First-principles data

monoclinic SnSi4O9 [C2], P = 1.5 GPa | r²SCAN+rVV10 | volume 10.9 Å³/atom
tetragonal ZrRh8 [I4/mmm] | r²SCAN (remark: doubtful) | volume 14.5 Å³/atom
orthorhombic YIrGe2 [Cmcm], P = 6 GPa | HSE | volume 18.5 Å³/atom
orthorhombic LuInO3 [Cmc21] | rev-vdW-DF2 | volume 13.5 Å³/atom
orthorhombic LaTiO3 [Pnma], +0.8% uniaxial strain parallel to [001] | PET-OMAD-S (machine-learned potential) | volume 12.3 Å³/atom; vs experiment: unstrained LaTiO3 (Pnma): volume 12.52 Å³/atom (diffraction)
monoclinic MoTa2Nb4 [C2/m], P = 3 GPa | GGA-PBEsol | volume 16.9 Å³/atom
rhombohedral FeIr4Si2 [R-3m] | OFR2 | volume 13.8 Å³/atom
Cs3NbO4 [Imm2], +0.75% biaxial strain in the (001) plane | r²SCAN | volume 26.5 Å³/atom
rhombohedral C4Cl3CoO4Si [R3] | r²SCAN+rVV10 | volume 18.4 Å³/atom
monoclinic SnTa2Se4 [C2/m] | GGA-PBEsol | volume 22.4 Å³/atom
monoclinic Mg2Au3Ag4 [C2/m], P = 10 GPa | EAM (force field) | volume 16.4 Å³/atom
tetragonal Rh3Au5 [I-4m2] | PET-OMat-S (machine-learned potential) | volume 16.4 Å³/atom
orthorhombic Mn3Ni5 [Cmmm], -1% uniaxial strain parallel to [010] | MEAM (force field) (remark: doubtful: it relaxed to a cell whose proportions differ from the given one's by over 8%) | volume 11.5 Å³/atom
TiRuAl [Amm2] | r²SCAN | volume 15.3 Å³/atom
AgCu2Al4 [R-3m] | r²SCAN+SOC | volume 16.6 Å³/atom
monoclinic AlVNb2O8 [Cm], AFM stacking of FM (110) layers | r²SCAN | volume 12.3 Å³/atom
hexagonal Mn2Cu3Ge [P63/mmc] | GGA-PBEsol (remark: not the ground state) | volume 12.8 Å³/atom
Y6CSb2S3 [C2/m] | MACE-MPA-0 (machine-learned potential) | volume 24.3 Å³/atom
tetragonal CsK2InBr4 [I4/mmm], P = 1 GPa | HSE | volume 38.3 Å³/atom
tetragonal RbCO [I4/mmm] | MACE-MPA-0 (machine-learned potential) | volume 19.5 Å³/atom
cubic Li2CdIn [F-43m] | r²SCAN | volume 18.9 Å³/atom
C10H18Br2N4Se2Sn [P-1] | r²SCAN+D3(BJ) | volume 11.4 Å³/atom
trigonal ScBi3Sb2S9 [P3m1] | r²SCAN+D3(BJ) | volume 24.6 Å³/atom
rhombohedral Cd3Hg2Se5 [R3m] | Stillinger-Weber (force field) | volume 27.9 Å³/atom
orthorhombic TaNi3 [Pmmn], +2% uniaxial strain parallel to [100] | EAM (force field) | volume 12.0 Å³/atom; vs experiment: unstrained TaNi3 (Pmmn): volume 12.22 Å³/atom (diffraction)
trigonal TaMoCN [P3m1], under biaxial strain of +0.5% in the (0001) plane | GGA-PBEsol | volume 10.6 Å³/atom
Ta2MoWPt2Al10 [Fmm2], at 5 GPa | vdW-DF2 | volume 15.7 Å³/atom
tetragonal Rb2SnBr2I2 [I4/mmm] | LAK | volume 44.8 Å³/atom
monoclinic Zr4AsSe5 [C2/m], under biaxial strain of +2.4% in the (001) plane | r²SCAN | volume 24.6 Å³/atom
monoclinic MoRu6 [C2/m], under biaxial strain of -2.4% in the (001) plane | GGA-PBEsol | volume 13.3 Å³/atom
monoclinic BaEu2Cu6Al3 [C2/m], under biaxial strain of +1.2% in the (010) plane | PET-OMat-S (machine-learned potential) | volume 21.4 Å³/atom
pre-perovskite PbTiO3, -1.2% uniaxial strain parallel to [001] | r²SCAN | volume 14.7 Å³/atom; vs experiment: unstrained PbTiO3 (I4/m): volume 14.65 Å³/atom (293 K, diffraction)